Computed values

crystal & symmetry & case & lab value & theory & result \\
\hline
MgCdZn2O4 & P3m1 & (11-20) surface, 5.0 Å film & - & PBE+D3 & ionization potential 5.50 eV \\
CuPt-ordered InAs$_{0.5}$Sb$_{0.5}$ & R3m, rhombohedral & (11$\bar{2}$0) face, 6.7 Å slab & - & PBEsol & mean distance to the nearest neighbour 2.682 Å; distance between the film's outermost nuclei 5.195 Å; shortest distance between two atoms 2.615 Å \\
InGaN2 & P3m1 & - & In0.5Ga0.5N (alloy, wurtzite, P63mc): band gap 1.75 eV (film, 295 K, optical absorption) & GW (G0W0@PBE) & theoretical band gap 0.77 eV \\
wilkmanite (trinickel tetraselenide) & C2/m, monoclinic & (001) face, 15.8 Å slab & - & r2SCAN & density of states within about 0.2 eV of the Fermi level 0.635 states/eV per atom \\